Computed values

Sr2CuO3 (distrontium copper trioxide) in Immm, -1% axial strain in the [001] direction | PBEsol+DMFT (remark: doubtful: the run may have ended in a false, metastable or unconverged electronic or spin state) | calculated band gap: 0.00 eV [measured: unstrained Sr2CuO3 (Immm): optical gap = 1.5 eV (roughly, the absorption edge, at an unstated temperature)]
CsBiN in C2/m | HSE06 (remark: doubtful: it relaxed to a cell whose proportions differ from the given one's by over 8%) | volume: 42.0 Å³ per atom
WGe2 (tungsten digermanide) in I4/mmm, +0.5% axial strain in the [110] direction | optB88-vdW (remark: without LO-TO splitting) | highest zone-center phonon frequency: 250 cm⁻¹
Ga2S2Te in I41md, (110)-plane biaxial strain: -0.75% | HSE06 | calculated smallest direct gap: 3.109 eV
MgIr3 in Imm2 | r2SCAN | volume: 14.4 Å³ per atom
Cu3Au-type MnPt3, (111)-plane biaxial strain: +2% | HSE06 | calculated band gap: 0.00 eV
CdHfN2 in I41/amd | PBEsol | hole mass (harmonic mean over directions): 0.591 m_e | shear modulus (Hill average): 90.67 GPa | Young's modulus (Hill average): 234.2 GPa | elastic constant C11: 355.4 GPa | elastic constant C12: 171.0 GPa
BaMg2Cu2 in I4/mmm, +0.75% axial strain in the [001] direction | LDA | volume: 21.8 Å³ per atom
Ti6AlSiC4 in P-6m2 | PBEsol | volume: 12.1 Å³ per atom
La5YO9 in P3m1 | DD-r2SCANH | calculated smallest direct gap: 6.136 eV
Ga3BSb4 in R3m | AM05 (remark: doubtful: it includes the strain energy of another functional's geometry) | formation energy: 0.11 eV per atom
wurtzite beryllium monoxide in P63mc, -1.5% axial strain in the [0001] direction | r2SCAN | mean transverse strain: 0.235 %
Ba5Ta4O15 in P-3m1, (0001)-plane biaxial strain: +2% | SOGGA11 | calculated band gap: 3.30 eV [measured: unstrained Ba5Ta4O15 (P-3m1): band gap = 4.5 eV (powder, diffuse reflectance)]
MgTl2SeSTe2 in P1 | LDA (remark: doubtful: it includes the strain energy of another functional's geometry) | formation energy: -0.35 eV per atom
MnSnF6 in R-3 | r2SCAN+rVV10 (remark: not the ground state) | largest spin moment on one atom: 4.431 μB
Ta2Nb3W in Cm | PET-MAD-S 1.6 (machine-learned potential) | transverse speed of sound in a polycrystal: 1.606 km/s | elastic Debye temperature: 206.8 K
GaAl4N5 in I-4 | HSE06 | calculated band gap: 4.59 eV
HgRhNiIn in F-43m, at the lattice parameters of MgRhNiIn | MACE-MPA-0 (machine-learned potential) | lowest optical phonon at the zone centre (negative if imaginary): 140.3 cm⁻¹
NiP2O6 (nickel(II) metaphosphate) in C2/m | PBEsol+U+SOC | largest spin moment on one atom: 1.787 μB | largest orbital moment on one atom, in size: 0.192 μB
Sr2MnO3 in Immm | r2SCAN | density of states within about 0.2 eV of the Fermi level: 0.104 states/eV per atom | spin polarisation near the Fermi level: 8.01 % | largest spin moment on one atom: 3.203 μB
Ru2PtCuAl2 in C2 | PET-OMat-S (machine-learned potential) (remark: without LO-TO splitting) | highest zone-center phonon frequency: 329 cm⁻¹
YCuIn in P-62m | HISS | volume: 21.2 Å³ per atom
Mg4ZnGa in I422 | HSE06 | volume: 20.3 Å³ per atom
K2SeI4 in I4/mmm, applied [001]–[110] shear of +2.25% | HSE06 | calculated smallest direct gap: 2.295 eV
CrCuSe4 in P2/m | r2SCAN | calculated band gap: 0.00 eV
InBAl3N5 in R3m | r2SCAN (remark: without LO-TO splitting) | highest zone-center phonon frequency: 1121 cm⁻¹
KCuS in P-6m2 | SG4 | lowest optical phonon at the zone centre (negative if imaginary): 115.2 cm⁻¹
CuAuZnSiSe4 in I-4 | BEEF-vdW (remark: doubtful: the gap is so narrow that the bands may be inverted) | mean electron effective mass: 0.04 electron masses
TiTaCu2 in P-6m2 | r2SCAN | formation energy: 0.23 eV per atom
MgScIrPt in F-43m | PET-MAD-S 1.6 (machine-learned potential) | shear modulus (Hill average): 28.38 GPa | Young's modulus (Hill average): 80.05 GPa | elastic constant C11: 151.5 GPa | elastic constant C12: 147.9 GPa | elastic constant C44: 86.02 GPa | Poisson's ratio (Hill average): 0.410
Lu3CuO6 in P-1, +1% uniaxial strain along [100] | DD-r2SCANH+SOC | calculated band gap: 2.28 eV
MgCd2HgTe4 in P2/m | PET-OMat-S (machine-learned potential) | volume: 29.0 Å³ per atom